DFT results

Calculations on Mg3ZnO4 (P-3m1, #164) (ordered P-3m1 structure with 50% unlike-atom pairs) with SevenNet-l3i5+D3(BJ) (machine-learned potential) yield a volume per atom of 11.2 Å³ per atom.

With PBE+D3(BJ)-ATM, we obtain for niobium monophosphide (I41md, #109) a G_VRH of 109.8 GPa, an isotropic Young's modulus in the Voigt–Reuss–Hill (VRH) scheme of 278.5 GPa, an elastic modulus C11 of 345.6 GPa, an elastic modulus C12 of 170.8 GPa, an elastic modulus C13 of 129.9 GPa and an elastic modulus C33 of 274.3 GPa. Experiment gives it a C11 of 350 GPa (tetragonal non-centrosymmetric, single crystal, 77 K, ultrasound pulse-echo) and a C33 of 270 GPa (tetragonal non-centrosymmetric, single crystal, 77 K, ultrasound pulse-echo).

With DFT (PBE), we obtain for Ca2PI (R-3m, #166) (+2.4% axial strain along [11-20] at fixed cross-section) an average nearest-neighbor distance ⟨dNN⟩ of 2.999 Å, a shortest Ca–neighbor distance in the first coordination shell of 2.862 Å and a d_max from Ca to its first coordination shell of 2.891 Å.

Calculations on GaAl3N4 (P-43m) with AM05 yield a conduction-band effective mass of 0.43 mₑ.